Computed values

Q: What does GGA-PBEsol give for a sheet of molybdenum titanium selenide MoTiSe₄?
A: The WF is 5.05 eV.

Q: What does PBEsol+D3(BJ) give for beta-InSe in P6₃/mmc, #194?
A: The Voigt–Reuss–Hill shear modulus is 17.66 GPa, the Hill Young's modulus E_H is 45.23 GPa, the C11 is 69.48 GPa, the C12 is 24.85 GPa and the C13 is 17.17 GPa.

Q: What does GGA-PBE give for the Ni-Ag-Au-Sn compound Ni₄AgAuSn₂ in P4/mmm, #123 ((001) biaxial strain, ε = +1.5%)?
A: The computed band gap is 0.00 eV.

Q: What does PBE+D3 give for rock-salt BaS (ε_[001] = +2%, uniaxial)?
A: The computed lowest direct bandgap is 2.339 eV.
Experimentally, unstrained BaS (NaCl structure, Fm-3m) has a smallest direct gap of 3.94 eV (2 K, at X).

Q: What does CHGNet 0.3.0 (machine-learned potential) give for δ′-LiAl₃ in Pm3̄m, #221 (ε_[111] = -0.75%, uniaxial)?
A: The lowest q = 0 optical phonon frequency ν_opt (minus sign if imaginary) is 149.8 cm^-1.

Q: What does PET-MAD-S 1.6 (machine-learned potential) give for AlBN₂ in P3m1, #156 ((0001) biaxial strain, ε = -1%)?
A: The mean atomic volume is 8.1 Å^3/atom.

Q: What does LDA give for hcp Re in P6₃/mmc, #194 (ε_[11̄00] = +0.8%, uniaxial)?
A: The electronic DOS in a window of about ±0.2 eV centered on the Fermi energy is 0.825 states/eV per atom.

Q: What does AM05 give for cubic LaNiO₃?
A: The computed band gap is 0.00 eV.
Measurements on LaNiO3 (phase not stated) find a band gap of 0 eV (metallic, no gap).

Q: What does r²SCAN give for SnSi5C3Ge3 in Cm?
A: The E_form is 0.26 eV/atom.

Task: estimate the WC result for RbO in P-62m.
Answer: computed lowest direct bandgap 2.034 eV

Task: estimate the PBE+D3(BJ) result for In2Si2O7 in C2/m.
Answer: mean atomic volume 12.3 Å^3/atom
In the lab, In2Si2O7 (C2/m) shows a volume of 11.89 Å³/atom (300 K, diffraction).

Task: estimate the BLYP result for the lanthanum scandium aluminum oxide La₂ScAlO₆ in I4/m, #87.
Answer: computed lowest direct bandgap 3.673 eV

Q: What does HSEsol give for Al₂NP in Amm2, #38?
A: The computed band gap is 0.32 eV.

Q: What does GGA-PBEsol give for PbGeC₂ in P3m1, #156?
A: The E_form is 1.06 eV/atom.

Task: estimate the GGA-PBEsol result for SnGeSi₂O₈ in Imm2, #44.
Answer: mean atomic volume 9.3 Å^3/atom

Task: estimate the PET-OMAD-S+D3(BJ) (machine-learned potential) result for ordered Hg₀.₅Zn₀.₅S in P3m1, #156 ((0001) biaxial strain, ε = +1.6%).
Answer: ΔE vs. the undeformed cell 3.534 meV/atom and ⟨σ_∥⟩ (tension positive) 1.636 GPa

Q: What does PBE+rVV10L give for the zirconium titanium carbide Zr₂TiC₃ in Immm, #71 (lattice fixed to that of Nb₂TiC₃)?
A: The electronic DOS in a window of about ±0.2 eV centered on the Fermi energy is 0.143 states/eV per atom.

Task: estimate the GGA-PBEsol result for Ni (in the ferromagnetic phase).
Answer: electronic DOS in a window of about ±0.4 eV centered on the Fermi energy 1.581 states/eV per atom, spin polarization near the Fermi level -66.83 % and largest local spin magnetic moment μ_spin 0.665 μ_B
In the lab, Ni (fcc, Fm-3m) shows an ordered moment of 0.6 μB (for Ni, 0 K, neutron diffraction).

Q: What does GGA-PBEsol give for the strontium hafnium titanium oxide Sr₂HfTiO₆ in Amm2, #38 (strained +3% in shear between [001] and [100]) (remark: doubtful)?
A: The directionally averaged hole effective mass (harmonic mean) is 1.328 m_0.

Task: estimate the PET-OMAD-S (machine-learned potential) result for the scandium gallium aluminum oxide ScGa₂AlO₆ in R3, #146 (ε_[0001] = +2.4%, uniaxial).
Answer: ΔE vs. the undeformed cell 4.594 meV/atom and stress along the uniaxial loading direction (positive for tension) 6.160 GPa

Task: estimate the r²SCAN result for ZrMoCN in P3m1, #156.
Answer: E_form -0.55 eV/atom

Q: What does MACE-MPA-0 (machine-learned potential) give for the rhenium nickel antimonide ReNiSb in F4̄3m, #216?
A: The E_form is 0.62 eV/atom.

Task: estimate the r²SCAN result for ordered Si₀.₅Ge₀.₅ in P2₁/m, #11 ((001) biaxial strain, ε = -2%).
Answer: directionally averaged hole effective mass (harmonic mean) 0.172 m_0, ΔE vs. the undeformed cell 10.88 meV/atom and ⟨σ_∥⟩ (tension positive) -4.175 GPa

Task: estimate the r²SCAN result for the barium niobium oxide BaNb₃O₆ in R3m, #160.
Answer: mean atomic volume 12.4 Å^3/atom
In the lab, it shows a volume of 13.19 Å³/atom (diffraction).